Crystal  Space group  System  Theory  Remark  Result  experiment
Si3GeN4SeO  P1  +0.75% biaxial strain in the (100) plane  PBEsol  doubtful  direction-averaged hole mass m_h (harmonic mean) 1.621 mₑ  -
O4Sn3Zn  Pmm2, no. 25  -  LDA  doubtful: it includes the strain energy of another functional's geometry  formation enthalpy -1.43 eV atom⁻¹  -
demicheleite-(Br) (BiBrS)  -  -  HSE06  -  theoretical VBM–CBM gap 2.61 eV  optical gap 1.96 eV (optical absorption)
AlN2Nb  P-3m1, no. 164  (0001) biaxial strain, ε = -2.4%  LDA  -  density of states N(E) averaged over approximately E_F ± 0.2 eV 0.219 states/eV per atom; energy relative to the unstrained structure 24.46 meV/atom; average in-plane stress (tensile positive) -18.10 GPa  -
HfZr3S8  P1  -2.4% uniaxial strain along [100], other dimensions held  PBE  -  direction-averaged hole mass m_h (harmonic mean) 0.435 mₑ; energy relative to the unstrained structure 4.471 meV/atom; uniaxial tensile stress (negative in compression) -2.662 GPa  -
AlIn5N6  P-4m2, no. 115  -  LDA  -  formation enthalpy -0.58 eV atom⁻¹  -
GeO8SiSn2  Pm, no. 6  -  PBEsol  -  effective mass of electrons 0.24 mₑ  -
ordered Si0.5Ge2.5N4  Pm, no. 6  (010) biaxial strain, ε = +0.75%  PET-OMat-S (machine-learned potential)  -  volume 12.5 Å³/atom  -
PSi  -  two-dimensional structure, in-plane strain: +2%, biaxial  HSE06@PBE  -  theoretical direct gap E_g,dir 2.370 eV  -
GePtSiTi  Pmc2_1, no. 26  -  PBEsol  doubtful: it relaxed to a cell whose proportions differ from the given one's by over 8%  theoretical VBM–CBM gap 0.00 eV  -
zincblende HfN  -  -  optB88-vdW  without LO-TO splitting  top zone-centre optical mode 495 cm-1  -
C5Si4Ta  R3m, no. 160  -  PET-OMAD-S (machine-learned potential)  -  second-order elastic constant C44 57.38 GPa  -
TaW2  I4/mmm, no. 139  -  rSCAN  -  formation enthalpy -0.12 eV atom⁻¹  -
NiAs-type AsCr  P6_3/mmc, no. 194  -  r²SCAN  -  density of states N(E) averaged over approximately E_F ± 0.2 eV 0.489 states/eV per atom; spin polarization ratio near the Fermi energy 42.60 %; maximum local spin moment 2.896 μ_B  AsCr (MnP type, Pnma): ordered moment 1.67 μB (for Cr, double helix)
Cd2Cl6Zn  C2/m, no. 12  (010) biaxial strain, ε = +1.6%  PBE+D3(BJ)  -  effective mass of electrons 0.39 mₑ  -
ordered Ge0.75Si0.25  C2/m, no. 12  uniaxially strained by +1% along [001]  MACE-MPA-0 (machine-learned potential)  -  lowest zone-centre optic mode frequency (negative when imaginary) 74.46 cm-1  -
ZrTaMn  Imma  -1% biaxial strain in the (010) plane  PET-OMAD-S (machine-learned potential)  -  volume 16.5 Å³/atom  -
ordered Ge0.125Si0.875  P-43m, no. 215  -  PET-MAD-S 1.6 (machine-learned potential)  -  volume 20.5 Å³/atom  -
CsIKNO8  I-4m2, no. 119  uniaxially strained by +1.2% along [110]  PBE  -  volume 19.6 Å³/atom  -
GaInTe3  R32, no. 155  -  r2SCAN+D3(BJ)-ATM  -  formation enthalpy -0.24 eV atom⁻¹  -
ordered Zr0.75Ti0.25S2  Amm2, no. 38  -  PBE  -  volume 20.2 Å³/atom  -
AgIn  R-3m, no. 166  -  PBE  -  volume 21.5 Å³/atom  -
GaInPSb  R3m, no. 160  uniaxially strained by -0.8% along [0001]  PET-MAD-S 1.6 (machine-learned potential)  -  energy relative to the unstrained structure 0.533 meV/atom; uniaxial tensile stress (negative in compression) -0.798 GPa  -
ordered Sc0.6In0.4N  R-3m, no. 166  uniaxially strained by +2% along [0001]  PET-OMAD-S+D3(BJ) (machine-learned potential)  -  volume 11.6 Å³/atom  -
AlFe3SiY  P6_3/mmc, no. 194  -  MACE-MPA-0 (machine-learned potential)  -  formation enthalpy -0.41 eV atom⁻¹  -
Fe3Mn2Ni  P4/mmm, no. 123  -  WC  -  volume 10.9 Å³/atom  -
Mg4O7Zn3  R-3m, no. 166  ε = +3% along [1-100], all other strain components zero  rigid-ion Morse (force field)  -  energy relative to the unstrained structure 7.896 meV/atom; uniaxial tensile stress (negative in compression) 8.759 GPa  -
Fe6Si6Ta  Cmmm, no. 65  -  PBE  doubtful  volume 12.2 Å³/atom  -
ThPdSn  F-43m  -  PBEsol  -  formation enthalpy -0.89 eV atom⁻¹  -
AsAuCs2I6  P4/mmm, no. 123  P4/mmm-ordered, unlike-pair fraction 33%  PBEsol  -  density of states N(E) averaged over approximately E_F ± 0.4 eV 0.211 states/eV per atom; energy difference ΔE with respect to the Fm-3m ordered configuration 10.70 meV/atom  -
γ′-Co3Ta  -  pressure: 3 GPa  r²SCAN  -  volume 11.6 Å³/atom  Co3Ta (Pm-3m) at ambient pressure: volume 12.36 Å³/atom (diffraction)
AlCo  R-3m, no. 166  (0001) biaxial strain, ε = +0.5%  PBE  -  mean Fermi speed 2.621 10⁵ m/s; spin polarization ratio near the Fermi energy -43.74 %; maximum local spin moment 1.417 μ_B; energy relative to the unstrained structure 0.514 meV/atom; average in-plane stress (tensile positive) 1.358 GPa  -